* MgB7 in Imma: r2SCAN+rVV10 volume per atom 7.8 Å³/atom; vs experimental value: volume = 7.95 Å³/atom (293 K, diffraction)